PBEsol predicts that rock-salt CaO [Fm-3m] has an ion-clamped dielectric constant of 3.86. When CaO (Fm-3m) is measured, the electronic permittivity is 3.4 (square of refractive index). HSE06 predicts that spinel CdCr2Se4 [Fd-3m] has an ion-clamped dielectric constant of 8.77. Experimentally, it has an electronic permittivity of 11.3 (spinel, 80 K). r²SCAN predicts that cubic Sc2O3 [Ia-3] (on the r2SCAN+rVV10 structure) has an ion-clamped dielectric constant of 4.26. As measured, it has an electronic permittivity of 4 (square of refractive index). HSEsol gives rutile ZnF2 [P42/mnm] an ion-clamped dielectric constant of 2.33. r²SCAN predicts that CaTe2O5 [P21/c] (r2SCAN-D4 optimized structure) has an ion-clamped dielectric constant of 3.62. PBE+D3 gives MnNb2O6 (manganese niobium oxide) [Pbcn] (remark: D3 may have made this false) an ion-clamped dielectric constant of 7.17. revPBE+D3 gives beta-LiGaO2 an ion-clamped dielectric constant of 3.31. When it is measured, the electronic permittivity is 3.03 (along a, by spectroscopic ellipsometry). HSE06+D3 predicts that Ba3MgTa2O9 [P-3m1] has an ion-clamped dielectric constant of 4.10. BLYP predicts that wurtzite CdS [P63mc] has an ion-clamped dielectric constant of 6.36. Experiment gives CdS (P63mc) an electronic permittivity of 5.3 (hexagonal, 298 K). r²SCAN predicts that KTiO(AsO4) [Pna21] (on the r2SCAN+D4 structure) has an ion-clamped dielectric constant of 3.52. PBEsol predicts that Ca3ZrSi2O9 [P21/c] has an ion-clamped dielectric constant of 3.36. r²SCAN predicts that zinc-blende CuCl [F-43m] has an ion-clamped dielectric constant of 4.50. In experiments on it, the electronic permittivity is 3.57 (zincblende). r²SCAN gives Be3Al2Si6O18 beryl an ion-clamped dielectric constant of 2.42. HSEsol gives thenardite (Na2SO4) [Fddd] an ion-clamped dielectric constant of 2.15. B3LYP predicts that CaNb2O6 (calcium niobium oxide) [Pbcn] has an ion-clamped dielectric constant of 4.07. PBEsol predicts that Ca2AlTaO6 [P21/c] has an ion-clamped dielectric constant of 4.36. r²SCAN gives Na2MoO4 (sodium molybdenum oxide) [Fd-3m] an ion-clamped dielectric constant of 2.79. PBE+D3 predicts that B1 BaS has an ion-clamped dielectric constant of 4.82. In the lab, it shows an electronic permittivity of 4.5 (rock-salt). revPBE+D3 predicts that double perovskite Sr2YTaO6 has an ion-clamped dielectric constant of 4.33. PBE+D3 gives zincospiroffite (Zn2Te3O8) an ion-clamped dielectric constant of 4.50. PBEsol gives stibnite Sb2S3 (based on the r²SCAN-rVV10 crystal structure) (remark: on the structure from r²SCAN+rVV10) an ion-clamped dielectric constant of 12.8. Experimentally, it has an electronic permittivity of 7.2 (orthorhombic, in the basal plane). RPBE predicts that LiIO3 [P63] has an ion-clamped dielectric constant of 3.07. In experiments on LiIO3 (P63), the electronic permittivity is 3.61 (in the basal plane, measured optical dielectric tensor). PBE+D3 predicts that NdAlO3 perovskite [R-3c] has an ion-clamped dielectric constant of 4.56. PBE0 predicts that double perovskite La2MgTiO6 has an ion-clamped dielectric constant of 4.45.